Benchmark for CaCuSiO4·H2O (P21/c)

Volume
- calculated, r2SCAN+U: 10.51 Å³/atom
- calculated, r²SCAN: 10.5 Å³/atom
- expt.: 10.56 Å³/atom (diffraction)

Density
- calculated, r²SCAN: 3.38 g/cm³
- calculated, r2SCAN+U: 3.38 g/cm³
- expt.: 3.359 g/cm³ (stringhamite, calculated from unit cell, X-ray)